First-principles data

[DFT (r2SCAN)] NbCo3NiAg (space group R3m): net moment = 0.7 μB per atom
[SevenNet-l3i5 (machine-learned potential)] CsTmS2 (space group #166), +1% biaxial strain in the (0001) plane: volume = 29 Å³ per atom
[DFT (PBEsol)] USb2 (space group #129), +1.5% uniaxial strain along [100], other dimensions held: density of states within about 0.4 eV of the Fermi level = 2.175 states/eV per atom, largest spin moment on one atom = 1.849 μB, energy relative to the unstrained cell = 2.350 meV/atom, uniaxial stress, positive in tension = 1.814 GPa [experiment: unstrained USb2 (P4/nmm): ordered moment = 1.88 μB (for U)]
[rev-vdW-DF2] PN2Cl5 (space group #1), at 1.5 GPa (remark: doubtful): mean electron mass = 3.44 electron masses
[TPSS] 1T-CrTe2 (space group P-3m1): density of states within about 0.2 eV of the Fermi level = 0.484 states/eV per atom, mean Fermi velocity = 5.561 10⁵ m/s, spin polarisation near the Fermi level = 38.64 %, largest spin moment on one atom = 2.851 μB
[MACE-MPA-0 (machine-learned potential)] HfIr8 (space group #139): volume = 15 Å³ per atom
[DFT (PBEsol)] Ag9Al5In (space group #146) (remark: doubtful): density of states within about 0.4 eV of the Fermi level = 0.268 states/eV per atom
[PBEsol+D3(BJ)] stannite Cu2CdGeSe4 (space group I-42m), +1% biaxial strain in the (001) plane: energy relative to the unstrained cell = 0.812 meV/atom, mean in-plane stress, positive in tension = 0.664 GPa
[r2SCAN+SOC] Ti5Zn2Al (space group #139) (remark: doubtful: it includes the strain energy of another functional's geometry): energy of formation = -0.3 eV per atom
[PET-OMat-S (machine-learned potential)] La2Co17 (space group #166): lowest optical phonon at the zone centre (negative if imaginary) = 78.91 cm⁻¹
[rVV10] C14H14N4O6 (space group #2), at 0.5 GPa: computed band gap = 1.8 eV
[PBEsol+SOC] In2CuCrS4 (space group #38): net moment = 0.6 μB per atom
[DFT (r2SCAN)] Ba2BiAsO6 (space group #148), on the lattice of Ba2BiSbO6 (remark: doubtful): computed smallest direct gap = 2.288 eV
[mBEEF] Rb3NiH6 (space group Fm-3m): volume = 17 Å³ per atom
[DFT (r2SCAN)] Sn3Ge12Pb (space group #156), +0.5% uniaxial strain along [11-20]: energy relative to the unstrained cell = 0.111 meV/atom, uniaxial stress, positive in tension = 0.430 GPa
[SCAN+rVV10] CoRuP2 (space group P21/m): density of states within about 0.2 eV of the Fermi level = 0.284 states/eV per atom
[PBEsol+DMFT] ordered VS0.5Se1.5 (space group #31): largest lasting moment of a d shell in the paramagnet = 0.690 μB, largest instantaneous moment of a d shell = 1.923 μB, mass enhancement of the quasiparticles = 1.641
[DFT (PBEsol)] TiNbCo2Cu (space group Cmmm): density of states within about 0.4 eV of the Fermi level = 0.882 states/eV per atom, energy relative to the Pmc21 order = 5.481 meV/atom
[DFT (r2SCAN)] HfIrFeB2 (space group #119): density of states within about 0.2 eV of the Fermi level = 0.582 states/eV per atom
[DFT (PBEsol)] Sc4In3N7 (space group I4/mmm): onset of strong absorption (10 per μm) = 2.538 eV, reflectance at 589 nm = 30.51 %, refractive index at 589 nm = 3.416, extinction coefficient at 589 nm = 0.404, refractive index at 193 nm = 2.704, extinction coefficient at 193 nm = 1.837
[hybrid DFT (HSE06)] C14H18Br2At2N2 (space group #2), +1.5% uniaxial strain along [100], other dimensions held: computed smallest direct gap = 3.533 eV
[DFT (PBEsol)] Sr2Pd2TeSeO12 (space group #5): bulk modulus = 105 GPa
[MACE-MPA-0 (machine-learned potential)] ordered MgSe0.125Te0.875 (space group #160): lowest optical phonon at the zone centre (negative if imaginary) = 17.44 cm⁻¹
[DFT (r2SCAN)] FeCoPt2 (space group #123), on the lattice of MoCoPt2: net moment = 1.5 μB per atom